Computed values

| formula | space group | case | functional | remark | result | lab value |
|---|---|---|---|---|---|---|
| N₂OSiZr | Cc, no. 9 | on the lattice of GeSiN2O | PBEsol | - | hole conductivity effective mass (directional harmonic mean) 1.159 m₀ | - |
| GaIn₃Te₄ | Cmmm, no. 65 | - | PET-MAD-S 1.6 (machine-learned potential) | - | B_0 38 GPa | - |
| Bi₃SbSe₃Te₃ | R3m, no. 160 | - | HSE03 | - | calculated band gap E_g 0.39 eV | - |
| AgAuBa₂Sb₂ | P6̄m2, no. 187 | - | PBE | doubtful | density of states N(E) averaged over approximately E_F ± 0.2 eV 0.049 states/eV per atom | - |
| Hf2CoNi3Si4 | C222 | - | SevenNet-0 (machine-learned potential) | without LO-TO splitting | highest optical phonon frequency at Γ 504 cm-1 | - |
| AlCoNi | F4̄3m, no. 216 | - | LAK | - | density of states N(E) averaged over approximately E_F ± 0.2 eV 1.147 states/eV per atom; average band velocity magnitude at E_F 2.840 10⁵ m/s; electron spin polarization in an energy window around E_F -66.22 %; highest spin magnetic moment among all atomic sites 2.035 μB | - |
| MoNW | R3m, no. 160 | - | PBEsol | - | volume per atom 11.9 Å^3/atom | - |
| Pb₄SSe₃ | Pmm2, no. 25 | - | rev-vdW-DF2 | - | E_form -0.59 eV per atom | - |
| HfO₄Zr | Cmmm, no. 65 | +2% uniaxial strain along [001] | PBE | - | softest optical mode frequency at q = 0 (negative if unstable) 100.3 cm-1; average ε_∞ 4.905; long-wavelength index of refraction (isotropic average) 2.215 | - |
| CaO₃Zr | P3m1, no. 156 | +2% biaxial strain in the (0001) plane | SevenNet-l3i5+D3(BJ) (machine-learned potential) | - | softest optical mode frequency at q = 0 (negative if unstable) 158.9 cm-1 | - |
| Ba₃O₉Ti₂Zr | P4/mmm, no. 123 | +3% shear strain between [110] and [001] | PBEsol | - | electron band mass 0.63 m₀ | - |
| Al₃As₂Sb | I4̄m2, no. 119 | +0.75% uniaxial strain along [001] | MACE-MPA-0 (machine-learned potential) | - | E_strain 0.215 meV per atom; uniaxial stress (+ tensile, − compressive) 0.371 GPa | - |
| AlC₂Nb | P3m1, no. 156 | - | PBE | - | volume per atom 12.5 Å^3/atom | - |
| InN₂Sc | R3̄m, no. 166 | - | PBEsol | doubtful: it includes the strain energy of another functional's geometry | E_form -0.91 eV per atom | - |
| SSeSn₂ | R3̄m, no. 166 | at 2 GPa | PBE | - | a-axis lattice constant 4.156 angstrom; lattice constant c 20.30 angstrom; density 5.716 g/cm³; average nearest-neighbor distance 2.916 angstrom; mean distance between the tin site and the 6 closest atoms 2.936 angstrom | - |
| O₅Ta₂ | Pbam, no. 55 | +2.25% shear strain between [010] and [100] | PBEsol | - | electron band mass 0.69 m₀ | - |
| Ge₃S₂Se | I4/mmm, no. 139 | - | LAK | - | volume per atom 22.1 Å^3/atom | - |
| famatinite-type AlAs₄Ga₃ | - | +1% biaxial strain in the (100) plane | GFN1-xTB (tight binding) | - | volume per atom 23.6 Å^3/atom | - |
| CeLaZn₄ | Imm2, no. 44 | - | PBEsol | - | magnetic moment 0.06 μB per atom | - |
| Ge₅N₈Si | I4̄, no. 82 | - | LDA | - | electron band mass 0.28 m₀ | - |
| rock salt AsY | Fm3̄m, no. 225 | - | WC | - | calculated band gap E_g 0.00 eV | - |
| B₄CdH₁₆Mn | Cmm2, no. 35 | on the lattice of MgCdB4H16 | WC | - | magnetic moment 0.23 μB per atom | - |
| GaHgSSe | - | 2D form | PET-OMat-S (machine-learned potential) | - | average in-plane Young's modulus Y_2D 32.63 N/m | - |
| Hf₂S₆Ti | - | 2D form, on the lattice of Hf2ZrS6 | PBEsol | - | ionization energy 6.30 eV | - |
| Ca₆O₈Ti | Fm3̄m, no. 225 | - | mBJ | - | calculated band gap E_g 4.69 eV | - |
| HfSi | P6₃/mmc, no. 194 | at 1.5 GPa | PET-OMat-S (machine-learned potential) | - | volume per atom 19.8 Å^3/atom | HfSi (Pnma) at ambient pressure: volume 16.97 Å³/atom (diffraction) |
| Y2CoAg | P4/mmm | - | PET-OMat-S (machine-learned potential) | - | VRH shear modulus G 31.73 GPa; E_Hill 82.88 GPa; elastic tensor component C11 122.8 GPa; elastic tensor component C12 44.35 GPa; elastic tensor component C13 52.38 GPa; elastic tensor component C33 98.17 GPa | - |
| SnGe4Pb | C2 | - | r2SCAN+rVV10 | doubtful: it includes the strain energy of another functional's geometry | E_form 0.25 eV per atom | - |
| Sc2O3 | R-3c | at 15 GPa | LDA | - | calculated smallest direct gap 4.473 eV | Sc2O3 (Ia-3) at ambient pressure: optical gap 5.65 eV (polycrystal, Tauc analysis of the UV absorption edge) |
| 2H-Se₂W | - | - | r2SCAN+rVV10 | - | volume per atom 20.8 Å^3/atom | volume 20.26 Å³/atom (diffraction) |
| Ga₃SeTe₂ | - | 2D form, +1.5% biaxial strain in its plane | PBE | - | calculated smallest direct gap 1.369 eV | - |
| LiO₆ScZr₂ | C2/m, no. 12 | - | r2SCAN | doubtful: it includes the strain energy of another functional's geometry | E_form -3.35 eV per atom | - |